Simulation summary

When Ag replacing Sn in SnSb$_{2}$S$_{2}$Te$_{2}$ [R$\bar{3}$m, No. 166] (25% Ag substitution) is calculated with DFT (r2SCAN), the average DOS within approximately ±0.4 eV of the Fermi level is 0.311 states/eV per atom.

When PbSn$_{4}$SeTe$_{4}$(110) [I4mm, No. 107] (6.4 Å thick film) is calculated with DFT (PBE), the ionization energy is 4.12 eV.

We ran PBE+D3(BJ) on HfSeTe [P3m1, No. 156] and found that its cell parameter a is 3.796 Å, its length of lattice vector c is 19.13 Å, its density is 8.036 g/cc, its average nearest-neighbor distance is 2.732 Å and its average spacing between neighboring layers is 6.376 Å.

When a neutral vacant Se site in 2H-WSSe (24 atoms per supercell) is calculated with rev-vdW-DF2, the calculated largest gap near E$_{F}$ is 0.403 eV and the calculated E$_{LUMO}$ − E$_{HOMO}$ is 0.403 eV. In the lab, WSSe (P3m1) shows an optical gap of 1.89 eV (film, 1 layer, 4 K, reflectance contrast and photoluminescence).

When Li$_{4}$NH(001) [I4$_{1}$/a, No. 88] (4.9 Å thick film) is calculated with DFT (r2SCAN), the ionization energy is 2.55 eV.

We ran DFT (PBEsol) on hcp Ni(0001) (16.3 Å thick film) and found that its net magnetization is 0.65 μB per atom.

We ran HSE06@PBE on a nanosheet of In$_{2}$SeS [R3m, No. 160] (1-layer-thick film) (remark: doubtful) and found that its conduction band minimum below the vacuum level is 4.28 eV.

When CoPd(100) [Pmmn, No. 59] (5.3 Å thick film) is calculated with DFT (r2SCAN), the work function Φ is 4.43 eV.